| Formula | Symmetry | System | Method | Remark | Result | experiment |
|---|---|---|---|---|---|---|
| B2PSb | P-4m2 | +1.12% shear strain between [110] and [001] | GGA-PBEsol | without LO-TO splitting | maximum zone-center phonon frequency (no LO-TO splitting) 705 cm^-1 | - |
| ceria (CeO2) | Fm-3m | +2% biaxial strain in the (001) plane, other dimensions held | LAK | - | E_strained − E_unstrained 13.23 meV/atom; mean in-plane stress (negative in compression) 8.177 GPa | - |
| TiGaAs | P4/nmm | - | r²SCAN | - | intrinsic resistivity at 300 K 44.5 μΩ-cm | - |
| BaNiZnCl6 | P312 | - | r²SCAN | - | heat of formation -1.74 eV atom⁻¹ | - |
| LaAgZnIn | F-43m | - | GGA-PBEsol | - | wavenumber of the lowest-lying optical phonon at the Brillouin zone centre (negative if imaginary) 98.83 cm^-1 | - |
| ordered Sc0.4In0.4Al0.2N | R-3m | - | revTPSS | doubtful: it includes the strain energy of another functional's geometry | heat of formation -0.91 eV atom⁻¹ | - |
| RbCu2VS4 | Ama2 | - | MACE-MPA-0 (machine-learned potential) | - | V/N 24.3 Å³ per atom | volume = 22.71 Å³/atom (293 K, diffraction) |
| MoFe2ScN | P4/mmm | - | GGA-PBEsol | not the ground state | N(E) within ~0.2 eV of E_F 0.924 states/eV per atom; spin polarization near E_F -57.63 %; Hill shear modulus 71.45 GPa; modulus of elasticity (Hill average) 191.0 GPa; elastic modulus C11 279.3 GPa; elastic modulus C12 145.1 GPa | - |